Simulation summary

[GGA-PBEsol] Cu5Ta in P-62m: mean atomic volume = 12.4 A^3/atom
[HSE12s] alpha-VIr in Cmmm: density of electronic states g(E) within roughly 0.2 eV on either side of the Fermi level = 0.126 states/eV per atom
[HSE06 hybrid DFT] IrCoV2La in Cmcm, with the lattice vectors of LaTi2CoIr: theoretical E_gap = 0.00 eV
[r2SCAN meta-GGA] CdSiN2 in I-42d, at 15 GPa (remark: without LO-TO splitting): maximum zone-center phonon frequency (no LO-TO splitting) = 991 cm⁻¹
[r2SCAN+D3(BJ)] ZrClBr2 in Ama2: E_f = -1.89 eV per atom
[HSE06 hybrid DFT] TiMoC in R-3m: E_f = -0.48 eV per atom
[HSE06 hybrid DFT] ZnSn2CdTe4 in C2/m: mean atomic volume = 28.8 A^3/atom
[SevenNet-0 (machine-learned potential)] In2SiSTe2 in P3m1 (remark: without LO-TO splitting): maximum zone-center phonon frequency (no LO-TO splitting) = 222 cm⁻¹
[HISS] AuCs5Cl4 in I4/mmm: theoretical minimum vertical band gap = 3.154 eV
[r2SCAN meta-GGA] Bi2O2Te in I4/mmm, +2% uniaxial strain along [001]: mean strain normal to the load axis = -0.410 %
[DFT-LDA] K2RbCsO4 in C2: one-third of the trace of the high-frequency dielectric tensor = 2.922, direction-averaged n(0) = 1.709
[PET-OMat-S (machine-learned potential)] SnCd4S4Te in R3m: E_f = -0.42 eV per atom
[r2SCAN meta-GGA] Cu3BaO4 in Cmmm, under uniaxial strain of +4.5% in the [001] direction, other dimensions fixed (remark: doubtful: two programs disagree under PBEsol): magnetization M = 0.12 Bohr magnetons per atom
[r2SCAN+D3(BJ)] Sn3SSe5 in P3m1, at 2 GPa: lowest optical phonon frequency at Γ (imaginary shown as negative) = 25.47 cm⁻¹
[r2SCAN+rVV10] trinickel silicide in Fm-3m: density of electronic states g(E) within roughly 0.2 eV on either side of the Fermi level = 0.640 states/eV per atom, average Fermi velocity = 4.724 10⁵ m/s
[MACE-MPA-0 (machine-learned potential)] hafnium(IV) sulfide in P2_1/c: mean atomic volume = 20.0 A^3/atom
[r2SCAN meta-GGA] SrIn2P2 in R-3m: effective mass of electrons = 0.09 m₀
[r2SCAN meta-GGA] Ba3Na3P2Sb in P-62m: ρ_calc = 4.023 g cm⁻³, mean NN distance = 3.201 Å, cell parameter a = 8.116 Å, c-axis lattice parameter = 4.809 Å, mean bond length between the Ba site and its 7 nearest neighbours = 3.450 Å
[rVV10] Y2Cl2I3Br in P1: K0 = 11 GPa
[r2SCAN+rVV10] Ni7Mn in Fm-3m: mean atomic volume = 10.7 A^3/atom
[GGA-PBEsol] MoWTi2C4 in P2/m: mean atomic volume = 10.0 A^3/atom
[PET-OMat-S+D3(BJ) (machine-learned potential)] AuCaAs in Cmc2_1: mean atomic volume = 21.5 A^3/atom
[HSE06 hybrid DFT] Al2Pt2RuCoTi2 in C222: E_f = -1.06 eV per atom
[optB86b-vdW] MgSc2CSn in P4/mmm: E_f = -0.65 eV per atom
[GFN1-xTB (tight binding)] Al3GaPAs3 in Amm2, -3% biaxial strain parallel to (001): mean atomic volume = 21.3 A^3/atom
[r2SCAN meta-GGA] MoLi2OF5 in Cm: E_f = -2.89 eV per atom
[HLE16] BaO3 in Aea2: one-third of the trace of the high-frequency dielectric tensor = 2.580, direction-averaged n(0) = 1.606
[GW (G0W0@PBE)] perovskite potassium metatantalate, under uniaxial strain of +2.4% in the [001] direction, other dimensions fixed: theoretical minimum vertical band gap = 3.999 eV; vs experimental value: unstrained KTaO3 (Pm-3m): smallest direct gap 4.35 eV (single crystal, spectroscopic ellipsometry)
[RS-DDH] elemental fluorine in R-3m, pressure: 6 GPa: theoretical minimum vertical band gap = 8.502 eV
[MACE-MPA-0 (machine-learned potential)] stannite-type ZnCu2GeTe4, ε_[110] = -4.5%, uniaxial: lowest optical phonon frequency at Γ (imaginary shown as negative) = 47.80 cm⁻¹
[r2SCAN+SOC] Au2GaSb in R-3m: density of electronic states g(E) within roughly 0.2 eV on either side of the Fermi level = 0.427 states/eV per atom, average Fermi velocity = 10.93 10⁵ m/s
[PET-OMat-S (machine-learned potential)] ferroelectric lithium metaniobate, -1% biaxial strain parallel to (11-20) (remark: without LO-TO splitting): maximum zone-center phonon frequency (no LO-TO splitting) = 857 cm⁻¹; vs experimental value: unstrained LiNbO3 (R-3): highest zone-centre phonon 738 cm⁻¹ (powder, Raman scattering)